zincblende aluminum monophosphide | LAK | calculated energy band gap 2.40 eV; vs observed: band gap 2.45 eV (300 K, indirect)
WMoS4 (Cm) | HSE06 | calculated energy band gap 1.38 eV; vs observed: WMoS4 (alloy, P63/mmc): band gap 1.4 eV (photoluminescence at ambient conditions)
GeMoSi (I4mm), (110) facet, 7.0 Å film | optB88-vdW | calculated energy band gap 0.00 eV
rocksalt caesium hydride | SCAN | calculated energy band gap 2.56 eV; vs observed: band gap 4.4 eV (at zero pressure)
Al₂N₄ScY (Pmmm) | PBEsol | calculated energy band gap 0.58 eV
L12 AuPd₃ | WC | calculated energy band gap 0.00 eV
GeO₄Si (P2/c), (001) facet, 9.3 Å film | PBE | calculated energy band gap 3.13 eV
B₂Ta₃, (100)-oriented film, about 9 Å thick, with V for the outermost Ta | PBE | calculated energy band gap 0.00 eV
alpha-aluminium, (001) facet, 10.0 Å film | PBE | calculated energy band gap 0.00 eV; vs observed: bulk Al (Fm-3m): band gap 0 eV (a metal, no gap)
bridgmanite (magnesium metasilicate), (001) facet, 9.5 Å film | LDA | calculated energy band gap 3.60 eV; vs observed: bulk MgSiO3 (enstatite, Pbca): band gap 8.8 eV (300 K, normal-incidence specular reflectance)
BCoMo (P6̄2m) | PBEsol | calculated energy band gap 0.00 eV
Ir₂Ni, (0001)-oriented film, about 13 Å thick ({111} on the underlying cubic axes) | LDA (VWN) | calculated energy band gap 0.00 eV
SeTeZn₂ (R3m), (112̄0) facet, 8.4 Å film | HSE06@PBE | calculated energy band gap 2.47 eV; vs observed: bulk ZnSe0.5Te0.5 (alloy, F-43m): band gap 2.12 eV
Bi₂GaIn (P4̄m2), (001) facet, 9.5 Å film | PBEsol | calculated energy band gap 0.00 eV
LaYO3 (P3m1) | HSE06@PBE | calculated energy band gap 5.93 eV
Si₄TaW (Cmmm), (010) facet, 15.9 Å film | PBE | calculated energy band gap 0.00 eV
YAlO3 (Pnma), (100) surface, 10.7 Å film | HSE06@PBE | calculated energy band gap 5.24 eV
magnesium silicon nitride (P3m1), (112̄0) facet, 7.8 Å film | HSE06@PBE | calculated energy band gap 2.98 eV; vs observed: bulk MgSiN2 (Pna21): band gap 5.6 eV (X-ray emission and absorption)
Al₃Ru₂, (001)-oriented film, about 7 Å thick, with Cu for the outermost Al | PBE | calculated energy band gap 0.00 eV
GaInO₃ (R3c) | HSE06@PBE | calculated energy band gap 3.31 eV; vs observed: GaInO3 (β-Ga2O3 type, C2/m): band gap 3.3 eV (approximate)
Ge2Sc2Se5 (P-3m1) | rev-vdW-DF2 | calculated energy band gap 0.78 eV
H₂KNaS₂ (Pm) | mBJ | calculated energy band gap 5.41 eV
beta-trisilicon tetranitride (P6₃/m), (0001) facet, 5.9 Å film | PBE0@PBE | calculated energy band gap 4.38 eV; vs observed: bulk Si3N4 (amorphous): band gap 5.0 eV (approximate value)
AlIn₄P₃Sb₂ (R3m), (112̄0) facet, 6.4 Å film | r2SCAN | calculated energy band gap 0.63 eV